DFT results

Dy1 Pd2 Si1 in Pnma, #62
functional: r2SCAN
C44: 44.8 GPa
C55: 65.1 GPa
C66: 52.8 GPa

Na2Ce3Br8 in P1
functional: HSE06
calculated energy gap: 0.7 eV

antiperovskite La3AlN in Pm-3m, #221
functional: r²SCAN+rVV10
unscreened intraband plasma energy: 3.37 eV
lowest bulk plasmon energy: 11.43 eV
plasmonic quality factor −ε1/ε2 at 633 nm: 0.47
percentage of solar radiation absorbed by an opaque slab: 45 %
T_vis of a 10 nm film: 32 %
interband ε2 averaged over 800–2500 nm: 22

C1 Y2 in Cmcm, #63
functional: r2SCAN
remark: elastically unstable
theoretical density: 4.45 g/cm³

C6H4Cl3CsN2O3 in P2_1/m, #11
functional: r²SCAN+rVV10
volume: 14 Å³/atom
lab value: volume 14.36 Å³/atom (200 K, diffraction)

Ca2 Cr3 O8 in P-1, #2
functional: HSE06
calculated lowest direct bandgap: 2.12 eV

trigonal Mg3As2
functional: r2SCAN
me* (DOS): 0.64 m0
effective density of states in the conduction band at 300 K: 1.3e+19 per cm³
gap to the next-higher conduction band: 0.62 eV
hole mass: 0.33 m0
density of states effective mass of holes: 0.62 m0
effective density of states for holes at T = 300 K: 1.2e+19 per cm³

F3 O4 P1 Sn3 in R3, #146
functional: r2SCAN
volume: 17 Å³/atom
lab value: volume 17.34 Å³/atom (diffraction)

Mg5Ga4Al4 in I4/m
functional: r2SCAN
C16: -7.2 GPa

La6 Se1 Sn2 Te3 in C2/m, #12, 119Sn Mössbauer spectrum
functional: r²SCAN+rVV10
Sn Mössbauer isomer shift with respect to CaSnO3 or SnO2: 1.98 mm/s
QS(Sn): -0.10 mm/s
principal component of the electric field gradient at the tin site: 1.10 ×10²¹ V/m²
Sn-site field-gradient asymmetry parameter: 0.83

Bi1 Br6 K1 Pb1 in P-31c, #163
functional: r²SCAN+rVV10
conduction-band effective mass: 0.70 m0

Ca3 Ir1 O6 in R-3, #148
functional: r2SCAN
C11: 195 GPa
C12: 76.9 GPa
C13: 87.8 GPa
C33: 150 GPa
C44: 44.3 GPa
C14: 1.3 GPa

Ba2 Se4 Zr1 in P2_1/m, #11
functional: r²SCAN+rVV10
me* (DOS): 0.77 m0
effective density of states in the conduction band at 300 K: 1.7e+19 per cm³
gap to the next-higher conduction band: 0.43 eV
hole mass: 1.2 m0
density of states effective mass of holes: 2.1 m0
effective density of states for holes at T = 300 K: 7.5e+19 per cm³

Nb1 Pt4 Rh4 in I4/mmm, #139
functional: r2SCAN
calculated band gap with SOC: 0.00 eV

RbMnSbTe3 in P21/m
functional: r²SCAN+rVV10
mean Bader atomic volume of rubidium: 29.5 Å3
mean Bader atomic volume of manganese: 16.1 Å3
mean Bader atomic volume of antimony: 25.3 Å3
mean Bader atomic volume of tellurium: 46.2 Å3

Cu1 In1 Sr1 Te3 in P2_1/m, #11
functional: r²SCAN + spin-orbit coupling
r2SCAN+SOC band gap: 0.18 eV

Ac1 K2 N4 Re1 in I-4, #82
functional: r²SCAN + spin-orbit coupling
hole-band spin splitting: 0.00 meV
conduction-band spin splitting: 4 meV
spin-splitting coefficient αCB: 0.15 eV Å

Pd3 Pt2 Rh1 in P4/mmm, #123
functional: r2SCAN
net spin moment: 0.5 μB per atom

Be(NO3)2·4H2O in I-42d, #122
functional: HSE06
calculated energy gap: 5.7 eV

C10H6Cl4CuF2N2 in P-1, #2
functional: HSE06
calculated lowest direct bandgap: 3.41 eV

CaCrSiO5 in C2/c
functional: r²SCAN+U
C11: 235 GPa
C12: 80.3 GPa
C13: 68.4 GPa
C22: 331 GPa
C23: 83.8 GPa
C33: 291 GPa

La3 S2 Sb1 in Immm, #71
functional: r²SCAN+rVV10
CIELAB lightness L*: 56
redness (a*): -4
b* coordinate in CIELAB colour space: -4
CIELAB chroma C*: 6

Pd3 Sn1 Sr3 in Cmcm, #63, 119Sn Mössbauer spectrum
functional: r2SCAN
Sn Mössbauer isomer shift with respect to CaSnO3 or SnO2: 1.80 mm/s
QS(Sn): 0.29 mm/s
principal component of the electric field gradient at the tin site: -3.48 ×10²¹ V/m²
Sn-site field-gradient asymmetry parameter: 0.08

C5H9Cl2N3 in P21/c
functional: r²SCAN+rVV10
E_above_hull: 229 meV/atom
energy of cohesion: 4.28 eV per atom
theoretical density: 1.58 g/cm³

C2 Ca1 O4 in Pmna, #53
functional: r2SCAN
average Bader charge of Ca: 1.67 e
average Bader charge of C: 1.76 e
average Bader charge of O: -1.30 e

Pt2AgGe4 in C2/m
functional: r2SCAN
remark: metallic, and in good metals electrons carry most of the heat
K/μ: 5.38
longitudinal sound velocity vL: 3.55 km/s
transverse acoustic velocity: 1.37 km/s
average sound velocity: 1.56 km/s
Debye temp.: 175 K
minimum lattice thermal conductivity κ_min: 0.50 W/(m·K)

Li4 O5 Pa1 in I4/m, #87
functional: HSE06
calculated energy gap: 0.0 eV

Al2 Ge1 O6 Pb1 in C2/c, #15
functional: r2SCAN
calculated smallest direct gap including spin–orbit coupling (SOC): 3.89 eV

Y3CSe in C2/c
functional: r2SCAN
mean Bader atomic volume of yttrium: 21.7 Å3
mean Bader atomic volume of carbon: 21.9 Å3
mean Bader atomic volume of selenium: 31.8 Å3

Na2 Np1 O6 Ti1 in P4mm, #99
functional: r2SCAN
distance between the nearest titanium and oxygen atoms: 1.72 Å
distance between the nearest neptunium and oxygen atoms: 2.01 Å
distance between the nearest sodium and oxygen atoms: 2.61 Å

Am2 Ba1 O5 Zn1 in I4/mcm, #140
functional: r2SCAN
principal component of the electric field gradient at the barium site: -5.05 ×10²¹ V/m²
Ba-site field-gradient asymmetry parameter: 0.74
magnitude of e²qQ/h at the Ba site: 28.8 MHz
highest Ba NQR frequency: 15.7 MHz
principal component of the electric field gradient at the zinc site: -5.69 ×10²¹ V/m²
Zn-site field-gradient asymmetry parameter: 0.28

CaMgGe2O6 in C2/c
functional: r2SCAN
C11: 206 GPa
C12: 70.7 GPa
C13: 66.1 GPa
C22: 154 GPa
C23: 62.8 GPa
C33: 220 GPa